1. Hg (R-3m), non-spin-polarized: r2SCAN meta-GGA calculated Eg 0.0 eV [measured: Hg (solid, R-3m): band gap = 0 eV (a metal, no gap)]
2. Ba6ZrO8 (I4/mmm): HSE06 hybrid DFT calculated Eg 3.5 eV
3. BaMn2As2 (I4/mmm): r2SCAN meta-GGA total magnetic moment per atom 0.0 Bohr magnetons per atom
4. CsSnI3 (Pnma): r2SCAN meta-GGA V/N 46 Å³ per atom [measured: volume = 43.59 Å³/atom (300 K, diffraction)]
5. CuZn2GaTe4 (I-42m): derived from HSE06, and from the study of doping limits (r²SCAN, against HSE06's band edges) width of the Fermi-level window between the doping limits 0.80 eV
6. InAl2As3 (Cc): r²SCAN+rVV10 mass density 4.49 g cm⁻³, energy relative to the most stable decomposition products 3 meV per atom, cohesive energy 3.74 eV/atom
7. ZrTiInN (P6_3mc), neutral vacant N site (VN), μ_N at the N-rich limit: r2SCAN meta-GGA defect formation energy 4.7 eV
8. CuSbS3 (R-3): the study of doping limits (r²SCAN+rVV10, against HSE06's band edges) n-type pinning energy below the CBM -0.68 eV
9. MgHg4Se5 (I-4m2), Fe interstitial defect (Fe_i): the study of a defect (r²SCAN+rVV10, against HSE06's band edges) defect formation enthalpy at mid-gap EF under the growth conditions most favourable to the defect 0.02 eV, interstitial formation energy at mid-gap (elemental reference) -0.24 eV
10. Ag4GaIr3(SO4)8 (P-1): r²SCANh total magnetic moment per atom 0.0 Bohr magnetons per atom
11. BeHfTe (P4/nmm): r2SCAN meta-GGA enthalpy of formation -0.1 eV/atom
12. ScSbSe3(10-1) surface (P2_1/m): the study of adsorption in HSE06 (starting from r²SCAN+rVV10's structures) energy of oxygen adsorption with the Heyd–Scuseria–Ernzerhof (HSE06) functional 1.30 eV, energy of sulfur adsorption with the Heyd–Scuseria–Ernzerhof (HSE06) functional 0.61 eV, E_ads(O) − E_ads(S) (HSE06) 0.69 eV
13. Ni3Ti-type ZrPd3, non-spin-polarized: r2SCAN meta-GGA V/N 16 Å³ per atom [measured: ZrPd3 (P63/mmc): volume = 15.74 Å³/atom (diffraction)]
14. La3BiO (Pm-3m): r²SCAN+rVV10 modulus of rigidity 29 GPa, modulus of elasticity 77 GPa
15. Y2Re3Si5 (P4/mnc): r2SCAN meta-GGA bulk modulus K 174 GPa
16. 2H-AgInO2 (P6_3/mmc): HSE06 hybrid DFT calculated Eg (direct) 2.57 eV, calculated Eg (with SOC) 1.66 eV [measured: AgInO2 (3-layer polytype, R-3m): smallest direct gap = 3.0 eV (powder, diffuse reflectance); AgInO2 (α, delafossite, R-3m): band gap = 1.92 eV]
17. Cu2CdGeTe3S(010) surface (Cm): band alignment (HSE06, as a correction to r²SCAN+rVV10) (remark: a learned potential puts a cut that couldn't be used 0.15 J/m² lower) HSE06 driving force for photocatalytic H₂ evolution at pH 7 -0.42 eV, HSE06 driving force for water oxidation at pH 7 0.09 eV
18. Th2C(10-17) surface (R-3m): vdW-DF3-opt2 work function Φ 3.1 eV
19. CaB4O7 (Pmn2_1): HSE06 hybrid DFT total magnetic moment per atom 0.0 Bohr magnetons per atom
20. Zr5Sn3Si (P6_3/mcm): r2SCAN meta-GGA total magnetic moment per atom 0.0 Bohr magnetons per atom
21. Pd5InSe2 (I4/mmm): r²SCAN+rVV10 total magnetic moment per atom 0.0 Bohr magnetons per atom
22. Cd3Te2S (P3m1), neutral vacant Cd site (VCd), μ_Cd at the Cd-rich limit: r²SCAN+rVV10 defect formation energy 2.3 eV
23. Sr2LaFe3O9 (P-3m1): r2SCAN meta-GGA bulk modulus K 177 GPa
24. thortveitite (Sc2Si2O7): HSE06 hybrid DFT static dielectric constant ε0 10